trigonal Ga₂GeTe₂ (P3m1, #156) | r2SCAN+D4 | B_0 28 GPa
hexagonal Pd₇B₃(101̄1) surface (P6₃mc, #186) | RPBE | surface energy per unit area 1.20 J/m²
orthorhombic U₃Ni₄Si₄ (Immm, #71) | r2SCAN | E_form -0.60 eV atom⁻¹
alpha-Al₄SiC₄ | r2SCAN | energy relative to the most stable decomposition products 149 meV/atom | cohesive energy per atom 5.59 eV atom⁻¹
orthorhombic CsBaI₃ (Pnma, #62) | HSE06 | calculated band gap 4.64 eV
tetragonal DySe₂ (P4/nmm, #129) | r2SCAN+rVV10 | volume per atom 22.4 Å³/atom
orthorhombic Hf₂AgN (Cmcm, #63) | r2SCAN | shear modulus 77 GPa | Young's modulus 198 GPa
tetragonal In₂SbSe(210) surface (P4/mmm, #123) | r2SCAN+rVV10 | surface energy per unit area 0.55 J/m²
KCuZrSe3 (Cmcm) | r2SCAN | calculated band gap 0.51 eV; vs experimental value: band gap 0.9 eV (powder, diffuse reflectance)
tetragonal ordered Ba₁.₅Ca₀.₅Zn (P4mm, #99) | PBEsol | calculated band gap 0.00 eV
tetragonal Sr₂YFe₃O₈ (P4/mmm, #123) | r2SCAN | volume per atom 12.3 Å³/atom; vs experimental value: volume 12.52 Å³/atom (diffraction)
tetragonal Ba₂CrMoO₆ (I4/mmm, #139) | r2SCAN+U | E_form -2.70 eV atom⁻¹
Ag2CdSiS4 (Pmn21) | r2SCAN+rVV10 | particle flatness (Wulff model) 1.39 | mean surface energy of the equilibrium morphology 0.487 J/m²
SmScO3 (Pnma) | the free ion's multiplets | effective paramagnetic moment μ_eff of the isolated f-electron ion at 300 K 1.6 μB
Lu₂Hf₂O₇ pyrochlore(331) surface | r2SCAN | surface energy per unit area 1.18 J/m²
tetragonal NiFe₂O₄ (P4₁22, #91), neutral Ni vacancy defect | r2SCAN+U | change in net magnetic moment per vacancy -4 μB
EuCu4P3 (P4/mmm) | r2SCAN+rVV10 (remark: the magnetic order is undecided) | largest atomic magnetic moment 6.68 μB | μ_0M 0.66 T | absolute value of the spin polarization at E_F 10 % | E(lowest non-FM order) − E(FM) 5 meV per magnetic atom
tetragonal Ca₂Ni₇ZnP₃ (I4̄m2, #119) | r2SCAN | crystallographic density D_x 6.06 g/cm3 | energy relative to the most stable decomposition products 9 meV/atom | cohesive energy per atom 4.38 eV atom⁻¹ | DOS at E_F 0.45 per eV per atom
monoclinic NaCrF₄ (P2₁/c, #14) | r2SCAN+U | magnetization M 0.00 Bohr magnetons per atom
tetragonal HfCu (P4/nmm, #129) | r2SCAN | magnetization M 0.00 Bohr magnetons per atom
Hg5Se (C2/m), (31-1) surface | r2SCAN+rVV10 | electron work function 4.51 eV
trigonal Ge₂Se₃ (P3̄1m, #162) | optB86b-vdW | sliding energy barrier 1.96 meV/Å^2
monoclinic NaGaP (C2/m, #12) | r2SCAN+rVV10 | mean surface energy of the equilibrium morphology 0.40 J/m² | area fraction of the dominant facet family in the Wulff shape 48 % | particle flatness (Wulff model) 2.021 | degree of elongation of the equilibrium particle shape 1.14 | sphericity of the Wulff shape 0.79 | ΔE_f (5 nm particle) -0.354 eV atom⁻¹
CuNbO3 (C2/m), (110) surface | r2SCAN+rVV10 | surface energy per unit area 0.74 J/m²
orthorhombic FeAlF₅ (Immm, #71) | r2SCAN+U | E_form -3.29 eV atom⁻¹
Mn16GeSi15O48 (P1) | r2SCAN+U, from the elastic constants | v_L (polycrystal) 6.38 km s⁻¹ | polycrystalline transverse sound velocity 3.58 km s⁻¹ | elastic Debye temperature 518 K
trigonal HfSe₂ (P3̄m1, #164), interstitial O | r2SCAN+rVV10, against HSE06's band edges | acceptor CTL w.r.t. VBM 0.99 eV | depth of the deepest CTL from the closest band edge 0.17 eV
rhombohedral ordered In₀.₅Ga₀.₅As₀.₅P₀.₅ (R3m, #160), As-on-Ga antisite | the study of a defect in HSE06 (with r2SCAN+rVV10's lattice and size correction) | HSE06 donor ionization energy 0.56 eV | deepest defect level from the nearest band edge (HSE06) 0.17 eV
monoclinic HgAu₂GeTe₂Se₂ (C2, #5) | HSE06+D3 | volume per atom 26.2 Å³/atom
orthorhombic MoAlGe(011) surface (F222, #22) | r2SCAN | electron work function 4.44 eV
triclinic MnIn₈(PF₆)₇F₆ (P1, #1) | r2SCAN (remark: the magnetic order is undecided) | largest atomic magnetic moment 2.37 μB | μ_0M 0.02 T | E(lowest non-FM order) − E(FM) 0.0 meV per magnetic atom
monoclinic YCI (C2/m, #12) | r2SCAN+D4 | sliding energy barrier 0.71 meV/Å^2 | interlayer sliding barrier (at the harder gap if there are two) 0.71 meV/Å^2